First-principles data

Calculations on AlNaBaF6 in P312, #149 (at 1.5 GPa) with MACE-MPA-0 (machine-learned potential) yield a V/N of 15.7 Å^3/atom. Experiment gives AlNaBaF6 (Pna21) at ambient pressure a volume of 13.93 Å³/atom (diffraction).
Calculations on SnRaLiNaSe4 in I-4, #82 (-1.6% biaxial strain in the (001) plane) with GGA-PBEsol yield a V/N of 28.0 Å^3/atom.